Computed values

| Formula | Space group | Case | Theory | Remark | Result | observed |
|---|---|---|---|---|---|---|
| monoclinic C7H5F2NO | P2_1, #4 | at 4 GPa | DD-r2SCANH | - | calculated minimum direct band gap 6.143 eV | - |
| trigonal ZnAsP | P3m1, #156 | - | MACE-MPA-0 (machine-learned potential) | - | V/N 18.0 Å^3/atom | - |
| C4Cl3CoO4Si | R3 | - | PBEsol0 | - | calculated minimum direct band gap 6.189 eV | - |
| monoclinic Mg3Y2Lu2Co2 | C2/m, #12 | C2/m order with 75% unlike pairs | optPBE-vdW | - | DOS within ~0.4 eV of EF 0.895 states/eV per atom | - |
| trigonal CdHgSTe | P3m1, #156 | - | LDA | - | min. optical phonon freq. at Γ (imag. as negative) 22.75 1/cm | - |
| cubic LaFe7O12 | Im-3, #204 | - | MACE-MPA-0 (machine-learned potential) | - | min. optical phonon freq. at Γ (imag. as negative) -54.19 1/cm | - |
| TiSn3S7Se | R3m | -2% uniaxial strain along [0001] | evGW@r2SCAN | - | calculated minimum direct band gap 1.582 eV | - |
| rock-salt LaSb | Fm-3m | - | LDA | - | E_form -1.29 eV per atom | formation enthalpy = -261.1 kJ/mol (300 K, direct-reaction isoperibol calorimetry) |
| Ti6TaAl5 | P2/m | - | WC | doubtful: it includes the strain energy of another functional's geometry | E_form -0.35 eV per atom | - |
| trigonal Ca2H3Br | P-3m1, #164 | -0.8% uniaxial strain along [0001] | HSE06 | - | calculated minimum direct band gap 2.833 eV; strain energy 0.289 meV per atom; stress along the uniaxial loading direction (positive for tension) -0.645 GPa | - |
| YNi3Si2 | P6/mmm | on the lattice of YRh3Si2 | AM05 | - | net spin moment 0.00 μ_B/atom | - |
| rhombohedral In2Al5Sb6As | R3m, #160 | - | LAK | - | V/N 31.5 Å^3/atom | - |